According to DFT-LDA, Al2TeS (R3m) (remark: doubtful: it includes the strain energy of another functional's geometry) has a formation energy of -0.4 eV atom⁻¹.
According to PET-MAD-S 1.6 (machine-learned potential), Zn3GeN (Pm-3m) has a volume of 14 Å3/atom.
At the BEEF-vdW level, TaCo3 (I4/mmm) shows a volume of 12 Å3/atom. Experimentally, TaCo3 (Pm-3m) has a volume of 12.36 Å³/atom (diffraction).
At the DFT (r2SCAN) level, TiTa2Ru5Al2 (P4/mmm) shows a volume of 15 Å3/atom.
According to WC, Ca2ZnCd3Ga2Al2 (C2) has a volume of 21 Å3/atom.
According to EAM (force field), Pt3Ag2Cu (P-3m1) has a compression modulus of 183 GPa.
According to DFT-LDA, BaSrI2Cl2 (R3m) has a harmonic mean of the directional hole effective masses of 1.056 m₀.
According to r2SCAN+SOC, Au (Fm-3m) has an electronic DOS in a window of about ±0.2 eV centered on the Fermi energy of 0.281 states/eV per atom, a ⟨vF⟩ of 13.57 10⁵ m/s, a direction-averaged Drude plasma frequency of 8.915 eV and a direction-averaged ρλ of 8.492 10⁻¹⁶ Ω m². Measurements on it find a plasma energy of 9.01 eV (unscreened Drude value).